DFT results

compound & symmetry & case & method & remark & result & lab value \\
\hline
As1 Bi2 Sb1 Se3 Te3 & - & two-dimensional structure, +1% biaxial strain in its plane & GGA-PBEsol & - & electron effective mass 0.09 m_e & - \\
orthorhombic Ga2 In1 Sb3 & Imm2 & - & PET-MAD-S 1.6 (machine-learned potential) & - & volume 30.8 Å³/atom & - \\
In3Pb & Cmmm & - & WC & - & lowest optical phonon at the zone centre (negative if imaginary) 24.91 cm⁻¹ & - \\
AuCu3O2 & R-3m & - & GGA-PBEsol & doubtful & mean distance to the nearest neighbour 1.888 Å; lattice constant a 5.736 Å; lattice constant c 8.726 Å; mean distance from the Au site to its 2 nearest neighbours 2.089 Å & - \\
layered Li$_{2}$MnO$_{3}$ & - & - & LDA & doubtful & electron effective mass 3.35 m_e & - \\
cubic Ta7 W1 & Im$\bar{3}$m & +3% biaxial strain in the (001) plane & EAM (force field) & - & volume 18.1 Å³/atom & - \\
orthorhombic Al1 Ga2 Sb3 & Imm2 & - & GGA-PBE & - & volume 30.0 Å³/atom & - \\
hexagonal LiCl (lithium chloride) & P6$_{3}$mc & +1.6% uniaxial strain along [0001] & PBE0 & - & calculated band gap 8.06 eV & unstrained LiCl (Fm-3m): optical gap = 8.6 eV (lowest absorption peak) \\
Co & Fm-3m & - & PBE+rVV10L & - & volume 10.8 Å³/atom & volume = 11.17 Å³/atom (diffraction) \\
GaBNSb & P-6m2 & at 1 GPa & PBE+D3(BJ) & - & calculated band gap 0.00 eV & - \\
half-Heusler LuNiSb & - & - & MACE-MPA-0 (machine-learned potential) & - & volume 20.4 Å³/atom & volume = 20.04 Å³/atom (diffraction) \\
rhombohedral ordered ZnS$_{0.5}$Te$_{0.5}$ & R3m & - & GGA-PBEsol & - & elastic constant C33 115.7 GPa; elastic constant C44 23.20 GPa; Poisson's ratio (Hill average) 0.302; longitudinal speed of sound in a polycrystal 4.327 km/s; transverse speed of sound in a polycrystal 2.303 km/s; elastic Debye temperature 267.6 K & - \\
tetragonal HfGeO$_{4}$ (hafnium germanate) & P$\bar{4}$2$_{1}$m & - & GGA-PBEsol & - & electron effective mass 0.42 m_e & - \\
rhombohedral ordered Sc$_{0.8}$In$_{0.2}$N & R$\bar{3}$m & - & SCAN & - & calculated smallest direct gap 1.794 eV & - \\
monoclinic Au1 In2 Sb3 & Cm & Cm order & LAK & - & density of states within about 0.4 eV of the Fermi level 0.446 states/eV per atom & - \\
tetragonal Ru5 Ti1 W4 & P4/mmm & - & r²SCAN & - & volume 14.7 Å³/atom & - \\
monoclinic LiNbO$_{3}$ (LN) & C2/m & - & rev-vdW-DF2 & - & calculated band gap 3.57 eV & LiNbO3 (trigonal, R3c): band gap = 4.2 eV (single crystal) \\
triclinic C5 Hf1 Nb2 Ta2 & P$\bar{1}$ & C2/m order & AM05 & - & calculated band gap 0.00 eV & - \\
tetragonal Al1 Co1 La2 O6 & P4/mmm & - & r²SCAN & doubtful & density of states within about 0.2 eV of the Fermi level 0.173 states/eV per atom; spin polarisation near the Fermi level 64.82 % & - \\
rhombohedral Li2 Mn3 Ni1 O8 & R$\bar{3}$m & +0.5% biaxial strain in the (0001) plane & HSE & not the ground state & largest spin moment on one atom 2.706 μB & unstrained LiNi0.5Mn1.5O4 (cation-ordered cubic spinel, P4332): ordered moment = 2.8 μB (for Mn, 5 K, neutron powder diffraction) \\
cubic Hf1 Si1 W1 & F$\bar{4}$3m & - & GGA-PBEsol & - & density of states within about 0.2 eV of the Fermi level 0.875 states/eV per atom; mean Fermi velocity 2.150 10⁵ m/s; elastic constant C11 150.1 GPa; elastic constant C12 129.3 GPa; elastic constant C44 -10.08 GPa & - \\
BaNi2PAs & P4mm & spins ferromagnetic & rVV10 & doubtful & density of states within about 0.4 eV of the Fermi level 0.667 states/eV per atom; spin polarisation near the Fermi level -23.53 % & - \\
orthorhombic Co2 Fe1 Mn1 Ni4 & Pmm2 & +3% shear strain between [010] and [001] & GGA-PBEsol & - & mean distance to the nearest neighbour 2.423 Å; shortest distance from Mn to its first shell of neighbours 2.435 Å; longest distance from Mn to its first shell of neighbours 2.532 Å & - \\
rhombohedral O3 S1 Sn2 & R$\bar{3}$m & - & r²SCAN & - & electron effective mass 0.30 m_e & - \\
tetragonal Li2 Mo1 O6 Ti1 & P4/mmm & - & GGA-PBE & - & density 3.671 g/cm³; mean distance to the nearest neighbour 1.990 Å; lattice constant a 3.852 Å; lattice constant c 7.736 Å; mean distance from the Li site to its 12 nearest neighbours 2.675 Å & - \\
monoclinic Nb2 O10 Sb1 Ta1 & Pm & - & r²SCAN & - & formation energy -2.60 eV/atom & - \\
tetragonal ordered W$_{0.5}$Mo$_{0.5}$O$_{3}$ & P4cc & -1% biaxial strain in the (110) plane & GGA-PBEsol & - & energy relative to the unstrained cell 1.970 meV/atom; mean in-plane stress, positive in tension -2.447 GPa & - \\
Mo3 S5 Se1 & - & two-dimensional structure & TPSS & doubtful & electron affinity 3.93 eV & - \\
rhombohedral Al5 Ir1 & R$\bar{3}$c & -1.6% biaxial strain in the (0001) plane & PET-OMat-S (machine-learned potential) & - & energy relative to the unstrained cell 4.795 meV/atom; mean in-plane stress, positive in tension -3.180 GPa & - \\
monoclinic Cd1 Mg1 O3 Zn1 & Cm & +0.5% biaxial strain in the (001) plane & LDA & - & volume 13.0 Å³/atom & - \\
orthorhombic Pb3 Te4 Zn1 & Cmmm & on the lattice of Cd3ZnTe4 & GGA-PBEsol & - & density of states within about 0.2 eV of the Fermi level 0.123 states/eV per atom & - \\
rhombohedral Br12 Cs4 Ga1 Nb1 & R$\bar{3}$m & -0.5% uniaxial strain along [1-100] & PET-OMAD-S (machine-learned potential) & - & energy relative to the unstrained cell 0.044 meV/atom; uniaxial stress, positive in tension -0.087 GPa & - \\